{"compound": "Ge2SiN4", "space_group": "Pm", "system": "O substituting for N (site 1 of 8), 1 in 16", "method": "SCAN", "remark": "doubtful: it includes the strain energy of another functional's geometry", "substitution energy [eV]": -0.54}
{"compound": "YNbN₂S", "space_group": "P6̄m2, #187", "method": "PBE", "remark": "doubtful: it includes the strain energy of another functional's geometry", "formation energy [eV/atom]": -1.37}
{"compound": "CoCu (100) surface", "space_group": "C2/m, #12", "system": "12.3 Å slab", "method": "PBE", "mean distance to the nearest neighbour [Å]": 2.451, "distance between the film's outermost nuclei [Å]": 10.50, "shortest distance between two atoms [Å]": 2.381}
{"compound": "Ga₂NAs", "space_group": "Pmc2₁, #26", "method": "r2SCAN+D3(BJ)", "remark": "doubtful: it includes the strain energy of another functional's geometry", "formation energy [eV/atom]": -0.32}
{"compound": "Ta₂WMo (010) surface", "space_group": "Immm, #71", "system": "9.2 Å slab", "method": "PBEsol", "work function [eV]": 4.81}
{"compound": "Al₃PAs₂", "space_group": "Imm2, #44", "system": "neutral phosphorus interstitial (Pᵢ), 54 atoms/cell", "method": "mBJ", "calculated widest gap near the Fermi level [eV]": 0.799, "calculated gap between filled and empty levels [eV]": 0.000}
{"compound": "TiNbSi₄ (110) surface", "space_group": "F222, #22", "system": "6.2 Å slab", "method": "PBEsol", "density of states within about 0.2 eV of the Fermi level [states/eV per atom]": 0.631}
{"compound": "WMoSe₄", "space_group": "C2/m, #12", "system": "2D sheet, 1 ML", "method": "PBE+D3(BJ)", "formation energy [eV/atom]": -0.51}
{"compound": "Hf₄Se₃Te₅", "space_group": "P3m1, #156", "method": "PBE", "density of states within about 0.4 eV of the Fermi level [states/eV per atom]": 0.248}
{"compound": "SrMg₂N₂", "space_group": "P3̄m1, #164", "system": "neutral strontium interstitial (Srᵢ), 30-atom supercell, elemental reference states", "method": "PBEsol", "remark": "doubtful: it includes the strain energy of another functional's geometry", "formation energy [eV]": 6.15}
{"compound": "YScN2", "space_group": "Cm", "system": "neutral Sc-on-Y antisite (site 3 of 3), 36-atom cell, from the pure elements", "method": "LDA", "remark": "doubtful: it includes the strain energy of another functional's geometry", "formation energy [eV]": -0.26}
{"compound": "tetragonal silver gallium sulfide", "observed": "band gap 2.64 eV (optical absorption edge)", "method": "PBE", "calculated widest gap near the Fermi level [eV]": 1.100, "calculated gap between filled and empty levels [eV]": 1.100}
{"compound": "TiAl3", "space_group": "C2/m", "method": "r2SCAN", "density of states within about 0.4 eV of the Fermi level [states/eV per atom]": 0.546}
{"compound": "Ti₄Nb₃Al₉", "space_group": "P4/mmm, #123", "system": "neutral niobium on the aluminum site (Nb_{Al}) (next to 8 Al and 4 Ti), 32 atoms/cell", "method": "LAK", "density of states within about 0.4 eV of the Fermi level [states/eV per atom]": 0.542}
{"compound": "CoPt₂Si₆", "space_group": "Immm, #71", "method": "PBE", "density of states within about 0.4 eV of the Fermi level [states/eV per atom]": 0.177}
{"compound": "MgZr₂O₅ (001) surface", "space_group": "Cmcm, #63", "system": "15.6 Å slab", "method": "HSE06@PBE", "calculated band gap [eV]": 5.33}
{"compound": "VMoNi₄", "space_group": "C2/m, #12", "method": "revPBE", "formation energy [eV/atom]": -0.16}
{"compound": "NiAl (nickel monoaluminide)", "space_group": "R3̄m, #166", "system": "(101̄0) face, 6.2 Å slab", "method": "PBE", "density of states within about 0.2 eV of the Fermi level [states/eV per atom]": 0.612}
{"compound": "SnGe₂Si₅", "space_group": "P3m1, #156", "system": "substitutional gallium on the germanium site (Ga_{Ge}) (next to 1 Ge and 3 Si), substitution level 1/8", "method": "r2SCAN", "substitution energy [eV]": -0.10}
{"compound": "Pb₂ZrTiO₆ (PZT 50/50)", "space_group": "Imm2, #44", "method": "PBE", "calculated widest gap near the Fermi level [eV]": 2.483, "calculated gap between filled and empty levels [eV]": 2.483}
{"compound": "BaFe₂PAs (100) surface", "space_group": "I4mm, #107", "system": "7.8 Å slab", "method": "RPBE", "remark": "doubtful", "work function [eV]": 3.28}
{"compound": "SiGe", "space_group": "Cm, #8", "system": "substitutional bismuth on the germanium site (Bi_{Ge}) (site 2 of 6), with 8.33% bismuth", "method": "PBE", "calculated gap between filled and empty levels [eV]": 0.000}
{"compound": "rocksalt magnesium selenide", "space_group": "Fm3̄m, #225", "system": "substitutional arsenic on the selenium site (As_{Se}), substitution level 1/16", "observed": "undoped MgSe (zincblende, F-43m): band gap 4.0 eV", "method": "PBEsol", "calculated widest gap near the Fermi level [eV]": 1.446, "calculated gap between filled and empty levels [eV]": 0.000}
{"compound": "wurtzite cadmium telluride (101̄0) surface", "system": "15.9 Å slab", "observed": "CdTe (P63mc): band gap 1.47 eV (film, UV-Vis absorption)", "method": "PBEsol", "calculated band gap [eV]": 1.12}